Calculated properties

arsenic trichloride (#148), under an applied pressure of 6 GPa by vdW-DF => V/N 23 Å³/atom
C<sub>28</sub>H<sub>12</sub>F<sub>4</sub>N<sub>4</sub>O<sub>2</sub>S<sub>2</sub> (#2), under an applied pressure of 2 GPa by r²SCAN+D4 => V/N 10 Å³/atom [observed: C28H12F4N4O2S2 (P-1) at ambient pressure: volume 11.58 Å³/atom (298 K, diffraction)]
Sr<sub>2</sub>Rh<sub>4</sub>NiP<sub>3</sub> (#115) by PBEsol => V/N 16 Å³/atom
AgCo<sub>2</sub>Cu<sub>2</sub>Al<sub>5</sub> (#12) by PBEsol => V/N 14 Å³/atom
In2Al4P5Sb (P3m1), +1.5% biaxial strain in the (10-10) plane by PBEsol => V/N 24 Å³/atom
Pt<sub>4</sub>MgGa<sub>5</sub> (#8), +1% uniaxial deformation along [001] by PBEsol => V/N 16 Å³/atom
Ag2POF5 (Imm2) by SevenNet-0+D3(BJ) (machine-learned potential) => V/N 16 Å³/atom
icosahedral boron arsenide (B<sub>6</sub>As) by LDA => V/N 9 Å³/atom
PuIn<sub>2</sub> (#227) by PBEsol => V/N 25 Å³/atom
Hf<sub>3</sub>NiRh<sub>2</sub> (#123) by PBEsol => V/N 16 Å³/atom
kesterite-type CZTSe by PET-OMat-S (machine-learned potential) => V/N 24 Å³/atom [observed: Cu2ZnSnSe4 (I-42m): volume 22.93 Å³/atom (diffraction)]
Zr<sub>3</sub>InN (#221) by PBEsol => V/N 18 Å³/atom
coronene (C<sub>24</sub>H<sub>12</sub>), under an applied pressure of 4 GPa by r²SCAN+D3(BJ) => V/N 8 Å³/atom [observed: C24H12 (P21/c) at ambient pressure: volume 9.85 Å³/atom (diffraction)]
Al<sub>4</sub>Se<sub>3</sub>S<sub>2</sub> (#12) by PBEsol => V/N 19 Å³/atom
Al<sub>3</sub>B<sub>5</sub>P<sub>5</sub>As<sub>3</sub> (#156) by r2SCAN => V/N 16 Å³/atom
V<sub>5</sub>Nb<sub>3</sub> (#123) by PET-OMAD-S (machine-learned potential) => V/N 15 Å³/atom